Calculated properties

SbInSe2Te (space group R3m) by PBE+D3 (remark: doubtful: it includes the strain energy of another functional's geometry) => heat of formation -0.30 eV/atom
SrBi<sub>3</sub> (space group Pm-3m) by MACE-MPA-0 (machine-learned potential) => heat of formation -0.46 eV/atom
beta-Si<sub>3</sub>N<sub>4</sub>, initial space group P63/m by PET-OMat-S (machine-learned potential) => heat of formation -1.16 eV/atom [experiment: formation enthalpy = -828 kJ/mol (powder, 298.15 K, fluorine combustion calorimetry)]
Ga<sub>7</sub>P<sub>2</sub>As<sub>5</sub> (space group R3m) by PBE => heat of formation -0.36 eV/atom
Cd2SeTe (space group R-3m) by PBEsol => heat of formation -0.35 eV/atom
WVSSe3, sheet by r2SCAN (remark: doubtful: it includes the strain energy of another functional's geometry) => heat of formation -0.71 eV/atom
NbC (space group P6<sub>3</sub>mc) by PBEsol => heat of formation 0.02 eV/atom [experiment: NbC (Fm-3m): formation enthalpy = -140.6 kJ/mol (298.15 K)]
LuYAl2O6 (space group P4/mmm) by PBE => heat of formation -3.11 eV/atom